- Ni3Fe in Fm-3m: GGA-PBEsol magnetic moment 1.12 μB/atom [experimental value: Ni3Fe (Cu3Au type, Pm-3m): saturation moment per atom = 1.2 μB (ordered, approximate)]
- α-quartz SiO2 in P3221, +2.25% uniaxial strain along [0001]: non-SCC DFTB (tight binding) volume 12.6 Å³/atom [experimental value: unstrained SiO2 (P3121): volume = 12.58 Å³/atom (diffraction)]
- niobium ruthenium oxide NbRuO4 in Cmmm, +1% biaxial strain in the (010) plane: GGA-PBEsol density of states within about 0.2 eV of the Fermi level 0.699 states/eV per atom, energy relative to the unstrained cell 4.088 meV/atom, mean in-plane stress, positive in tension 6.215 GPa
- YAu4Al8 in I4/mmm: revTPSS density of states within about 0.4 eV of the Fermi level 0.343 states/eV per atom
- Ta2Nb2CN3 in P3m1: PET-OMat-S (machine-learned potential) shear modulus (Hill average) 162.6 GPa, Young's modulus (Hill average) 417.3 GPa, elastic constant C11 548.9 GPa, elastic constant C12 218.4 GPa, elastic constant C13 196.6 GPa, elastic constant C33 568.3 GPa
- Li2TaNbO6 in R3: GGA-PBE (remark: doubtful: it includes the strain energy of another functional's geometry) formation energy -2.62 eV/atom
- Zn2CdSeTe2 in Cm, -2.4% biaxial strain in the (010) plane: Stillinger-Weber (force field) volume 27.4 Å³/atom
- Si5C4Ge in Imm2: PET-OMat-S (machine-learned potential) formation energy 0.01 eV/atom